DFT results

InAs
functional: DFT (r2SCAN)
elastic constant C$_{66}$: 38.2 GPa

CuRb$_{2}$Cl$_{4}$ (Cmce, #64)
functional: DFT (r2SCAN)
elastic constant C$_{66}$: 5.1 GPa

monazite LaPO$_{4}$
functional: DFT (r2SCAN)
elastic constant C$_{66}$: 47.5 GPa

CoP (Pnma, #62)
functional: DFT (r2SCAN)
elastic constant C$_{66}$: 122 GPa

rutile SnO$_{2}$ (P4$_{2}$/mnm, #136)
functional: DFT (r2SCAN)
elastic constant C$_{66}$: 204 GPa
measured: C66 = 207 GPa (single crystal, ultrasonic pulse superposition)

B2 MgY (Pm-3m, #221)
functional: DFT (r2SCAN)
elastic constant C$_{66}$: 45.5 GPa

CaSnO3 (Pnma)
functional: DFT (r2SCAN)
elastic constant C$_{66}$: 99.2 GPa

Al$_{2}$Gd (Fd-3m, #227)
functional: DFT (r2SCAN)
elastic constant C$_{66}$: 66.7 GPa